We ran r²SCAN on Co2TiSi in Fm-3m and found that its a-axis lattice constant is 5.711 angstrom. Experimentally, Co2TiSi (Fm-3m) has a = 5.729 Å (powder X-ray diffraction).
When ThOSe in P4/nmm is calculated with GGA-PBE, the a-axis lattice constant is 4.038 angstrom and the cell parameter along the c axis is 7.104 angstrom. In the lab, it shows a = 4.018, c = 7.02 Å (100 K, diffraction).
When Na2B8O13 in P2_1/c is calculated with SCAN, the a-axis lattice constant is 8.337 angstrom, the lattice parameter b is 17.717 angstrom, the cell parameter along the c axis is 6.474 angstrom and the β is 97.34 degrees.
We ran PBE+D3 on spinel MnV2O4 (remark: D3 may have made this false) and found that its a-axis lattice constant is 8.395 angstrom. In the lab, it shows a = 8.51 Å (spinel).
We ran vdW-DF2 on rock-salt BaO in Fm-3m and found that its a-axis lattice constant is 5.668 angstrom. When it is measured, a = 5.53 Å (rock salt).
When pyrite-type MnTe2 in Pa-3 is calculated with BLYP, the a-axis lattice constant is 7.078 angstrom. As measured, it has a = 6.95 Å (C2 (pyrite type), diffraction).
When Ti2Ag in I4/mmm is calculated with revPBE+D3, the a-axis lattice constant is 2.854 angstrom and the cell parameter along the c axis is 11.857 angstrom. Experiment gives it a = 2.95 Å (MoSi2 type (C11b)).
We ran MS2 on rutile ZnF2 and found that its a-axis lattice constant is 4.700 angstrom and its cell parameter along the c axis is 3.120 angstrom. Experimentally, it has a = 4.705, c = 3.134 Å (diffraction).
When cubic SrTiO3 in Pm-3m is calculated with optB86b-vdW, the a-axis lattice constant is 3.910 angstrom. As measured, it has a = 3.905 Å (perovskite, 298 K).
When NaB15 in Imma is calculated with PBE0, the a-axis lattice constant is 5.827 angstrom, the lattice parameter b is 10.244 angstrom and the cell parameter along the c axis is 8.389 angstrom. In experiments on it, a = 5.847, b = 10.298, c = 8.415 Å (diffraction, on the paper's own axes).
When β-PbO2 is calculated with MS2, the a-axis lattice constant is 5.003 angstrom and the cell parameter along the c axis is 3.403 angstrom. As measured, PbO2 (P42/mnm) has a = 4.956, c = 3.388 Å (plattnerite (tetragonal, C4)).
When SeO2 in P42/mbc is calculated with vdW-DF3-opt2, the a-axis lattice constant is 8.274 angstrom and the cell parameter along the c axis is 5.110 angstrom. Measurements on it find a = 8.37, c = 5.061 Å (C47 type).
We ran HSE06+D3 on rock salt TmAs in Fm-3m and found that its a-axis lattice constant is 5.630 angstrom. Measurements on it find a = 5.719 Å (NaCl structure).
When CsBi3Se5 in Pnma is calculated with PBE0, the a-axis lattice constant is 23.064 angstrom, the lattice parameter b is 4.178 angstrom and the cell parameter along the c axis is 12.481 angstrom. In the lab, it shows a = 22.74, b = 4.171, c = 12.472 Å (293 K, diffraction, on the paper's own axes).
We ran r2SCANh on CsCu2I3 in Cmcm and found that its a-axis lattice constant is 10.181 angstrom, its lattice parameter b is 13.427 angstrom and its cell parameter along the c axis is 6.295 angstrom. As measured, it has a = 10.505, b = 13.147, c = 6.072 Å (diffraction, on the paper's own axes).
When cubic Cs2AgBiBr6 is calculated with r²SCAN, the a-axis lattice constant is 11.341 angstrom. In the lab, Cs2AgBiBr6 (Fm-3m) shows a = 11.271 Å (double perovskite).
We ran BLYP on lawrencite (FeCl2) in R-3m (remark: it relaxed far from the starting structure) and found that its a-axis lattice constant is 3.638 angstrom and its cell parameter along the c axis is 31.166 angstrom. Experiment gives it a = 3.593, c = 17.58 Å (lawrencite, rhombohedral).
When BaGd2ZnO5 in Pnma is calculated with BLYP, the a-axis lattice constant is 12.709 angstrom, the lattice parameter b is 5.874 angstrom and the cell parameter along the c axis is 7.323 angstrom. Experiment gives it a = 12.494, b = 5.774, c = 7.157 Å (powder X-ray Rietveld refinement, on the paper's own axes).
We ran r2SCAN-L on B2 CsAu and found that its a-axis lattice constant is 4.294 angstrom. In the lab, it shows a = 4.263 Å (CsCl type).
We ran vdW-DF-cx on NaIn(TeO3)2 in Pbca and found that its a-axis lattice constant is 8.072 angstrom, its lattice parameter b is 13.614 angstrom and its cell parameter along the c axis is 10.805 angstrom. In experiments on it, a = 8.265, b = 13.568, c = 10.673 Å (298 K, diffraction, on the paper's own axes).
We ran r²SCAN on reedmergnerite (NaSi3BO8) and found that its a-axis lattice constant is 6.816 angstrom, its lattice parameter b is 7.184 angstrom, its cell parameter along the c axis is 7.437 angstrom, its angle between the b and c axes is 115.43 degrees, its β is 100.66 degrees and its lattice angle γ is 107.00 degrees. Experimentally, it has a = 7.839, b = 12.373, c = 6.807 Å (triclinic feldspar, B ordered in T1o, single crystal, 300 K, C-1 setting, single-crystal X-ray diffraction, on the paper's own axes).
When 6H-perovskite Ba3ZnSb2O9 is calculated with r²SCAN, the a-axis lattice constant is 5.865 angstrom and the cell parameter along the c axis is 14.493 angstrom. In the lab, it shows a = 5.857 Å (6-layer polytype, 295 K, powder X-ray diffraction).
When orthorhombic perovskite LaGaO3 is calculated with BEEF-vdW, the a-axis lattice constant is 5.603 angstrom, the lattice parameter b is 7.917 angstrom and the cell parameter along the c axis is 5.583 angstrom. In experiments on LaGaO3 (Pnma), a = 3.89 Å (perovskite, on the paper's own axes).
When rock salt AgCl in Fm-3m is calculated with RPBE, the a-axis lattice constant is 5.768 angstrom. In the lab, it shows a = 5.556 Å (rock salt).